Computed values

Formula; Symmetry; Case; Theory; Result; lab value
LiMg2Si; Fm-3m; -; r2SCAN; E_f 0.0 eV/atom; -
LiPd2Ga3; P-3m1; -; r2SCAN; "αV/3 at 300 K (r2SCAN, full QHA) 23.8 10⁻⁶/K; degree of cancellation of the positive CTE contribution by negative thermal expansion (NTE) modes at T = 300 K, calculated with r2SCAN 0.0 %"; -
La2WO6; P2/c; -; r2SCAN; "mass density 7.20 g cm⁻³; energy relative to competing phases 19 meV atom⁻¹; energy of cohesion 6.91 eV/atom"; -
LaBe2N2; P4/mbm; -; r2SCAN; "mass density 5.20 g cm⁻³; energy relative to competing phases -26 meV atom⁻¹; energy of cohesion 5.48 eV/atom; electronic density of states at the Fermi level N(EF) 0.23 per eV per atom"; -
Pb3SnTe4; R-3m; -; r2SCAN+rVV10; "min. optical phonon freq. 25 cm⁻¹; top of the phonon spectrum at Γ with the LO–TO correction applied 131 cm⁻¹"; -
BaAgSn3; I4mm; -; phonons alone in PBEsol, at 300 K; electron MFP at 300 K 12.1 nm; -
RuOCl2; Immm; element: O, hole: whole; r2SCAN; energy of the first peak relative to the first inflection point 0.4 eV; -
orthorhombic NiGe; Pnma; -; PET-OMAD, Reuss's bound at 300 K (on a structure that the potential relaxed and DFT didn't); bulk modulus in the Reuss approximation at 300 K computed with a machine-learned force field 162 GPa; -
cubic antiperovskite Ca3SbN; -; -; r2SCAN; clamped-ion permittivity ε∞ computed with the r2SCAN functional 8.63; -
TaVP; Pnma; -; PBEsol; V/N 14 A^3/atom; -
Pt3Ge2; Cmcm; -; r2SCAN; magnetic moment 0.0 μB per atom; -
BaAg2Sb2; I4/mmm; -; r2SCAN; E_f -0.6 eV/atom; -
Ge4Te3I2; Cm; -; r2SCAN+rVV10; E_f -0.1 eV/atom; -
stannite-type Cu2HgGeS4; -; -; r2SCAN; E_f -0.4 eV/atom; -
Li3CaCu2; Cmmm; -; r2SCAN; "mass density 2.92 g cm⁻³; energy of cohesion 2.39 eV/atom; electronic density of states at the Fermi level N(EF) 0.45 per eV per atom"; -
Rb2WS4; Pnma; -; r2SCAN; V/N 31 A^3/atom; volume 29.87 Å³/atom (diffraction)